Calculated properties

compound	space group	system	functional	remark	result	measured
Mg₃Hf₂Ta₂O₂N₆H₂	R3̄m	-	DFT (PBEsol)	-	heat of formation -1.63 eV per atom	-
WRe₄OsC₃	P6₃mc	-	the RPA on the bulk modulus (on r2SCAN's orbitals)	-	B_0 (RPA) 402 GPa	-
MgAlSb	Cm	-	r2SCAN+rVV10	-	total magnetic moment per atom 0.00 μB per atom	-
NiMo2Cl8	C2/m	-	r2SCAN+U+rVV10	-	heat of formation -1.13 eV per atom	-
GeTe	R3m	-	vdW-DF-cx	-	average volume per atom 28.6 Å3/atom	GeTe (Fm-3m): volume = 27.16 Å³/atom (diffraction)
Ca₃La₁₂Ni₅N₁₅	P2	-	DFT (r2SCAN)	the magnetic order is undecided	total magnetic moment per atom 0.09 μB per atom	-
Sb₂PoTe₂	R3̄m	-	r2SCAN+rVV10	-	average volume per atom 33.5 Å3/atom	-
ScTaB₄ (011)	Immm	-	DFT (r2SCAN)	-	specific surface energy 2.88 J/m2	-
InGaO	P6₃/mmc	-	DFT (r2SCAN)	-	average volume per atom 19.1 Å3/atom	-
FeCoPd4Be6	P4/mmm	-	DFT (r2SCAN)	-	bulk modulus 176 GPa	-
La₄SbO₄I (100)	C2/m	-	DFT (r2SCAN)	-	specific surface energy 0.63 J/m2	-
xenotime YPO₄	I4₁/amd	-	r2SCAN+rVV10	-	shear modulus μ 66 GPa; elastic modulus 174 GPa	-
Si₂CO₂	I4₁/amd	-	r2SCAN+rVV10	-	density ρ 3.03 g cm⁻³; formation energy with respect to competing phases 242 meV/atom; cohesive energy E_c 6.33 eV per atom	-
Cu₂TiO₄	C2/m	-	r2SCAN+U	-	heat of formation -1.70 eV per atom	-
PtAu₂O₅	C2/m	-	DFT (r2SCAN)	-	average volume per atom 15.3 Å3/atom	-
Sr₅GeP₂	Pnma	-	hybrid DFT (HSE06)	-	total magnetic moment per atom 0.00 μB per atom	-
MnHfN₂	P2/c	-	DFT (r2SCAN)	-	heat of formation -1.29 eV per atom	-
Na₄CuNi₂MnF₁₂	Cc	-	a study of an altermagnet's splitting in HSE06 (with r2SCAN's k-mesh correction)	from a coarse k-mesh	average altermagnetic splitting ⟨ΔE⟩ from HSE06 0.042 eV	-
Fe₆AlTi₄O₁₆(AsO₄)	C2	-	r2SCAN+U	-	heat of formation -2.30 eV per atom	-
FePd₂	Cmmm	-	DFT (r2SCAN)	-	density ρ 10.50 g cm⁻³; formation energy with respect to competing phases 18 meV/atom; cohesive energy E_c 4.43 eV per atom; density of states at the Fermi energy 0.57 per eV per atom	-
CsRbSc6In6(NO2)2F40	Pm	-	DFT (r2SCAN)	-	bulk modulus 45 GPa	-
MnInMoO₄	Imma	-	r2SCAN+U	-	average volume per atom 12.8 Å3/atom	-
SrCaTiO4	P4/nmm	compare: mixture	LDA against the same mixture relaxed again	-	LDA decomposition energy (compound minus competing-phase mixture) 51 meV/atom	-
Mn₃In₂Ga₂Al₂Te₁₂	Pmm2	-	r2SCAN+rVV10	-	bulk modulus 30 GPa	-